[PBE] calcium cyanamide (#166), uniaxial [11-20] strain of -1.2%: atomic volume = 14.8 Å³ per atom [measured: unstrained CaCN2 (R-3m): volume = 14.54 Å³/atom (diffraction)]
[CHGNet 0.3.0 (machine-learned potential)] yttrium hexaboride (#221), (111) in-plane biaxial strain of +2.25%: atomic volume = 9.9 Å³ per atom